Simulation summary

Task: estimate the r2SCAN result for intermetallic Eu2AgMg (Amm2) (remark: doubtful: it relaxed to a cell whose proportions differ from the given one's by over 8%; without LO-TO splitting).
Answer: maximum zone-center phonon frequency (no LO-TO splitting) 211 cm-1

Q: What does r2SCAN give for the gold titanium fluoride Au2TiF6 (P-31m) (remark: without LO-TO splitting)?
A: The maximum zone-center phonon frequency (no LO-TO splitting) is 599 cm-1.

Experimentally, BeTe (F-43m) has a highest zone-centre phonon of 461 cm⁻¹ (film, Raman scattering).
Q: What does PBEsol give for zinc-blende BeTe (remark: without LO-TO splitting)?
A: The maximum zone-center phonon frequency (no LO-TO splitting) is 471 cm-1.

Q: What does PET-OMAD-S (machine-learned potential) give for ordered Ga0.5Al0.5P (Pmm2) (remark: without LO-TO splitting)?
A: The maximum zone-center phonon frequency (no LO-TO splitting) is 442 cm-1.

Q: What does r2SCAN give for ScAgZnAl (F-43m) (+3% biaxial strain in the (001) plane) (remark: without LO-TO splitting)?
A: The maximum zone-center phonon frequency (no LO-TO splitting) is 257 cm-1.

Task: estimate the r2SCAN result for the sodium silver chloride NaAg4Cl5 (I4/mmm) ([001] axis strained uniaxially by +0.75%) (remark: without LO-TO splitting).
Answer: maximum zone-center phonon frequency (no LO-TO splitting) 195 cm-1

Q: What does HSE06 give for Ba2Sb2O7 (Imma) (at the lattice parameters of Sr2Sb2O7) (remark: without LO-TO splitting)?
A: The maximum zone-center phonon frequency (no LO-TO splitting) is 840 cm-1.

Task: estimate the MACE-MPA-0 (machine-learned potential) result for intermetallic CrMo3Ru2 (R-3m) (+1.2% (11-20) biaxial strain) (remark: without LO-TO splitting).
Answer: maximum zone-center phonon frequency (no LO-TO splitting) 223 cm-1

Task: estimate the SevenNet-l3i5 (machine-learned potential) result for AgCuBr6 (P312) (remark: doubtful: it relaxed to a cell whose proportions differ from the given one's by over 8%; without LO-TO splitting).
Answer: maximum zone-center phonon frequency (no LO-TO splitting) 175 cm-1

Q: What does PET-OMat-S (machine-learned potential) give for the calcium palladium boride CaPd3B (P4mm) (+1.5% shear, axes [001] and [110]) (remark: without LO-TO splitting)?
A: The maximum zone-center phonon frequency (no LO-TO splitting) is 471 cm-1.

Task: estimate the PET-OMAD-S (machine-learned potential) result for TiV2CN2 (I4mm) (remark: without LO-TO splitting).
Answer: maximum zone-center phonon frequency (no LO-TO splitting) 712 cm-1

Q: What does MACE-MPA-0 (machine-learned potential) give for SrMgHfPt2 (I-4m2) (remark: without LO-TO splitting)?
A: The maximum zone-center phonon frequency (no LO-TO splitting) is 262 cm-1.

Q: What does optPBE-vdW give for the magnesium aluminum telluride MgAl2Te4 (P4/nbm) (remark: without LO-TO splitting)?
A: The maximum zone-center phonon frequency (no LO-TO splitting) is 352 cm-1.

Q: What does PET-OMat-S (machine-learned potential) give for the cesium lithium selenide CsLiSe (P4/nmm) (remark: without LO-TO splitting)?
A: The maximum zone-center phonon frequency (no LO-TO splitting) is 328 cm-1.

Q: What does SevenNet-0 (machine-learned potential) give for MnFePt (Imm2) (on the lattice of MnFeNi) (remark: without LO-TO splitting)?
A: The maximum zone-center phonon frequency (no LO-TO splitting) is 366 cm-1.

Task: estimate the PBEsol result for the yttrium manganese gallium carbide YMn2Ga2C (P4/mmm) ([100] axis strained uniaxially by -2%) (remark: without LO-TO splitting).
Answer: maximum zone-center phonon frequency (no LO-TO splitting) 673 cm-1